Computed values

orthorhombic CaMgSi [Pnma], (101) facet | r2SCAN | surface energy: 0.91 J/m2
cubic WRu$_{2}$Be [Fm-3m], (110) facet | r2SCAN | work function: 4.87 eV
orthorhombic Ni$_{3}$B [Pnma] | r2SCAN | volume: 9.1 Å³/atom; vs experimental value: volume 9.48 Å³/atom (293 K, diffraction)
rock-salt ScC [Fm-3m] | r2SCAN | energy of formation: -0.25 eV/atom
tetragonal TaRh [P4/mmm], (112) facet | r2SCAN | work function: 3.91 eV
tetragonal Zr$_{4}$MnCu [P4/mcc], (100) facet | r2SCAN | surface energy: 1.73 J/m2
PbTi2O6 [C2/m] | r2SCAN | shear modulus: 65 GPa | Young's modulus: 173 GPa
orthorhombic In$_{5}$As$_{3}$Se$_{3}$ [Pmm2] | r2SCAN+rVV10 | energy of formation: -0.49 eV/atom
Ba2VO4 [I4/mmm] | r2SCAN+U | energy of formation: -2.94 eV/atom
monoclinic Co$_{3}$Sn$_{5}$Ge [C2/m], (110) facet | r2SCAN | surface energy: 0.92 J/m2
monoclinic HfTi$_{3}$N [C2/m], (401) facet | r2SCAN | work function: 3.96 eV
monoclinic Ca$_{11}$Al$_{14}$O$_{32}$ [C2] | G0W0 with the Bethe-Salpeter equation (from r2SCAN) | theoretical optical gap by G0W0 and the Bethe-Salpeter equation: 5.19 eV | energy of the lowest direct exciton by G0W0 and the Bethe-Salpeter equation: 5.20 eV | theoretical binding energy of the exciton that the optical gap counts: 0.95 eV
tetragonal CaCoN [P4$_{2}$/mmc] | r2SCAN | theoretical least direct gap: 0.19 eV
trigonal Hf$_{2}$Zr$_{3}$N$_{4}$ [P-3m1], (10-12) facet | r2SCAN | work function: 2.84 eV
orthorhombic Ca$_{4}$N$_{2}$S [Pnma] | G0W0 from r2SCAN | theoretical band gap by G0W0: 3.23 eV
MgHg3S4 [P-43m] | HSE06 | theoretical least direct gap: 1.34 eV
triclinic Ba$_{8}$Ni$_{7}$SnF$_{32}$ [P1] | r2SCANh | band gap by r2SCANh: 4.28 eV
tetragonal TaMo$_{2}$B$_{2}$ [P4/mbm] | r2SCAN | shear modulus: 186 GPa | Young's modulus: 461 GPa
hexagonal NaBC [P6$_{3}$/mmc] | G0W0 from r2SCAN | theoretical band gap by G0W0: 2.03 eV
rhombohedral NaSr$_{3}$NbO$_{6}$ [R-3c] | r2SCAN | density: 4.93 g/cm³ | energy above competing phases: -36 meV/atom | cohesive energy: 5.70 eV/atom
hexagonal HfMo$_{2}$ [P6$_{3}$/mmc], (10-13) facet | r2SCAN | surface energy: 2.96 J/m2
Li2MnI6 [R-3] | HSE06 | theoretical least direct gap: 0.72 eV
β-MoSi2 [P6222] | HSE06 | volume: 13.2 Å³/atom; vs experimental value: MoSi2 (I4/mmm): volume 13.42 Å³/atom (diffraction)
monoclinic Hf$_{2}$ZrN$_{4}$ [C2/m] | r2SCAN | volume: 13.3 Å³/atom